GaTaO4 (space group Cmc21), +1% biaxial strain in the (010) plane / DFT (PBE) / volume 13 Å³ per atom
MgCdSTe (space group P3m1), (0001) biaxial strain, ε = +1% / DFT (PBE) / strain normal to the (0001) plane -0.802 %
Pt11Ni2In9 (space group C2/m) / DFT (PBE) / largest spin moment on one atom 0.000 μB
A15 Mo3Pt, biaxially strained by +2% in the (111) plane, cell otherwise fixed / DFT (PBE) / energy relative to the unstrained cell 20.39 meV/atom / mean in-plane stress, positive in tension 9.993 GPa
Zr2VN3 (space group C2/m) / DFT (r2SCAN) / volume 11 Å³ per atom
In4GaAl2P7 (space group R3m) / DFT (PBE) / hole mass (harmonic mean over directions) 0.200 m_e
TiIr3Al8 (space group Cmmm) / MACE-MPA-0 (machine-learned potential) / lowest optical phonon at the zone centre (negative if imaginary) 46.82 cm⁻¹
ZrMoS4 (space group P-6m2), on the lattice of ZrMoSe4 / DFT (r2SCAN) (remark: doubtful) / density of states within about 0.2 eV of the Fermi level 0.198 states/eV per atom
K2Bi4S7 (space group C2/c) / PET-OMAD-S (machine-learned potential) / bulk modulus 20 GPa
Cd2HgZn3S6 (space group P3m1) / HSE06@PBE / calculated smallest direct gap 1.714 eV
Ag2YInS4 (space group I-4) / SevenNet-l3i5 (machine-learned potential) / shear modulus (Hill average) 10.54 GPa / Young's modulus (Hill average) 29.48 GPa / elastic constant C11 54.91 GPa / elastic constant C12 43.10 GPa / elastic constant C13 44.94 GPa / elastic constant C33 60.25 GPa
Hg2ZnS3 (space group C2) / DFT (PBE) / electron effective mass 0.47 electron masses
MnVO4 (space group Cmcm), +3% strain along the [100] axis, no transverse cell relaxation / MACE-MPA-0 (machine-learned potential) (remark: doubtful: it relaxed to a cell whose proportions differ from the given one's by over 8%) / energy relative to the unstrained cell 6.739 meV/atom / uniaxial stress, positive in tension 5.551 GPa
corundum-type indium(III) oxide / HSE03 / calculated smallest direct gap 2.233 eV; vs measured: In2O3 (Ia-3): band gap 2.95 eV (ceramic, diffuse reflectance)
4H-silicon carbide, [0001] axis strained uniaxially by -1% / PET-MAD-S 1.6+D3(BJ) (machine-learned potential) / energy relative to the unstrained cell 1.655 meV/atom / uniaxial stress, positive in tension -5.143 GPa
BaAl2HfO6 (space group R32), at 4.5 GPa / PET-OMat-S+D3(BJ) (machine-learned potential) / volume 11 Å³ per atom
Ag3Cu3Sn2 (space group Pmm2) / AM05 / density of states within about 0.2 eV of the Fermi level 0.272 states/eV per atom
defect chalcopyrite mercury thiogallate (space group I-4), [001] axis strained uniaxially by +1% / CHGNet 0.3.0 (machine-learned potential) / volume 24 Å³ per atom; vs measured: unstrained HgGa2S4 (I-4): volume 22.21 Å³/atom (diffraction)
MgIn2O4 (space group Imma) / HSE06@PBE / calculated smallest direct gap 2.908 eV
W4Se5Te3 (space group P3m1), [1-100] axis strained uniaxially by -1% / RPBE (remark: doubtful) / electron effective mass 0.46 electron masses
InGaPSb (space group Pmm2), biaxially strained by -2.4% in the (001) plane, cell otherwise fixed / DFT (PBE) / mean distance to the nearest neighbour 2.514 Å / shortest distance from In to its first shell of neighbours 2.566 Å / longest distance from In to its first shell of neighbours 2.765 Å
Ge2HfTiO6 (space group P4/mmm) / MACE-MPA-0 (machine-learned potential) / volume 13 Å³ per atom
PdNi6Al (space group P4/mmm), -1.6% biaxial strain in the (001) plane / DFT (PBEsol) / strain normal to the (001) plane 2.039 %
ZnSiN2 (space group P-6m2) / DFT (PBEsol) / density of states within about 0.2 eV of the Fermi level 0.270 states/eV per atom / mean Fermi velocity 5.260 10⁵ m/s
Na2LiBiO4 (space group P-6m2) / DFT (PBE) / volume 14 Å³ per atom
Ta2NiTe5, two-dimensional (2D) nanosheet / DFT (PBEsol) (remark: doubtful) / density of states within about 0.2 eV of the Fermi level 0.243 states/eV per atom
PbSiP2 (space group R3m) / rVV10 / volume 27 Å³ per atom
PbSn4S5 (space group I4/mmm), +0.75% biaxial strain in the (001) plane / DFT (r2SCAN) / volume 25 Å³ per atom
WMoS4 (space group P-6m2), (0001) biaxial strain, ε = -2.4% / PBE+D3(BJ) / strain normal to the (0001) plane 0.817 %
zirconium titanate (ZrTiO4) (space group I-4m2) / SevenNet-l3i5 (machine-learned potential) / volume 13 Å³ per atom
NaBaTiBiO6 (space group F-43m), [001] axis strained uniaxially by +2% / DFT (PBE) / energy relative to the unstrained cell 3.463 meV/atom / uniaxial stress, positive in tension 4.103 GPa
InCrO3 (space group Pna21), +2.4% biaxial strain in the (100) plane / DFT (PBE) / longest distance from In to its first shell of neighbours 2.460 Å / strain normal to the (100) plane -1.817 %